Crystal  Space group  Case  Theory  Remark  Result  expt.
ZnLi₄N₂  R3̄m, No. 166  -  r²SCAN  -  electron band mass 0.62 m_e  -
MoRe₂TaP₄  P3m1, No. 156  -  GGA-PBEsol  -  mean atomic volume 14 Å³/atom  -
ScZrSi₂Bi₂  P4mm, No. 99  -  PET-MAD-S 1.6 (machine-learned potential)  -  ΔEf -0.4 eV per atom  -
K₂RbCsOI₂  I4mm, No. 107  -  PET-MAD-S 1.6 (machine-learned potential)  -  bulk modulus B 13 GPa  -
Ca3Nb2O8  C2/m  -  GGA-PBEsol  -  hole effective mass (harmonic mean over directions) 1.690 m_e; isotropic shear modulus μ (Hill approximation) 39.28 GPa; Hill Young's modulus EH 102.8 GPa; Poisson's ratio (Hill) 0.309; isotropic aggregate VP 6.151 km/s  -
GaAl3N3P  Amm2  at 15 GPa  PET-OMat-S (machine-learned potential)  -  mean atomic volume 12 Å³/atom  -
CrB-type zirconium monosilicide  -  uniaxially strained by +1.2% along [010]  r²SCAN  -  unit cell dimension a 3.760 Å; b lattice parameter 10.06 Å; c lattice constant 3.752 Å; D_calc 5.581 g cm⁻³; ⟨dNN⟩ 2.593 Å; shortest Zr nearest-neighbour distance 2.742 Å  ZrSi (Cmcm): a = 3.764, b = 9.917, c = 3.748 Å (diffraction, on the paper's own axes); unstrained ZrSi (B27 orthorhombic, Pnma): density 5.56 g/cm³
Al₂GaN₂P  P3m1, No. 156  uniaxially strained by -1.5% along [112̄0]  GGA-PBEsol  -  mean atomic volume 14 Å³/atom  -
ZnCaP  C2/m, No. 12  uniaxially strained by +1% along [010]  evGW0@r2SCAN  -  calculated Eg^dir 1.547 eV  -
SnBa₅S₆  C2/m, No. 12  -  PET-MAD-S 1.6 (machine-learned potential)  -  mean atomic volume 32 Å³/atom  -
AgCuIn2S4  I-4  at 4 GPa  PBEsol0  -  calculated E_gap 2.0 eV  -
In₂LiKSe₄  I4̄, No. 82  -  GGA-PBEsol  without LO-TO splitting  ω_max(Γ) 222 1/cm  -